Calculated properties

r²SCAN gives PbZnSe₂ (space group R-3m, rhombohedral) (remark: doubtful: it includes the strain energy of another functional's geometry) an E_form of -0.6 eV/atom. GGA-PBE predicts that lanthanum yttrium oxide (space group P3m1, trigonal) (+1.2% equibiaxial strain in (0001)) has a ΔE vs. the undeformed cell of 3.134 meV per atom and an average in-plane stress (tensile positive) of 2.840 GPa. PET-OMat-S (machine-learned potential) gives lithiophilite (lithium manganese phosphate) (+3% strain applied along the [001] axis) (remark: not the ground state) an average volume per atom of 11 Å³ per atom. When unstrained LiMnPO4 (Pnma) is measured, the volume is 10.81 Å³/atom (diffraction). GGA-PBE gives BaCd₂P₂ (space group P-3m1, trigonal) an a of 4.446 Å, a c of 7.596 Å, a density ρ of 5.416 g/cc and an average nearest-neighbour interatomic distance of 2.800 Å. In experiments on BaCd2P2 (P-3m1), a = 4.402 Å (powder, Guinier X-ray diffraction). GGA-PBE predicts that TiSiC₂ (space group R3m, rhombohedral) (-2% strain applied along the [0001] axis) has an a of 3.206 Å, a c of 15.79 Å, a density ρ of 3.543 g/cc, an average nearest-neighbour interatomic distance of 1.928 Å, a shortest bond length from Si to its first coordination sphere of 1.888 Å and a longest Si–neighbour distance in the first coordination sphere of 1.935 Å. SevenNet-l3i5 (machine-learned potential) gives WC-type niobium nitride (+1.5% equibiaxial strain in (11-20)) an average volume per atom of 11 Å³ per atom. In experiments on unstrained NbN (P-6m2), the volume is 10.44 Å³/atom (diffraction). rev-vdW-DF2 gives Sc2Ge2Te5 (space group P-3m1) (+1.6% biaxial strain in the (0001) plane) a strain perpendicular to the (0001) plane of -1.150 %. LDA gives Co₂AgCu₃ (space group Pm, monoclinic) a net spin moment of 0.5 Bohr magnetons per atom. GGA-PBEsol predicts that D022 titanium trialuminide (at 1.5 GPa) (remark: without LO-TO splitting) has a highest optical phonon frequency at Γ of 357 cm^-1. LDA predicts that SnGeO2 (space group P4/nmm) (-1.5% biaxial strain in the (001) plane) has a calculated bandgap energy of 0.5 eV. PBE+D3(BJ) gives AlB₅P₆ (space group Amm2, orthorhombic) (at 0.5 GPa) a calculated bandgap energy of 0.0 eV. PET-OMat-S (machine-learned potential) predicts that Lu₈Te (space group P-62m, hexagonal) has an average volume per atom of 29 Å³ per atom. Experiment gives it a volume of 28.74 Å³/atom (diffraction).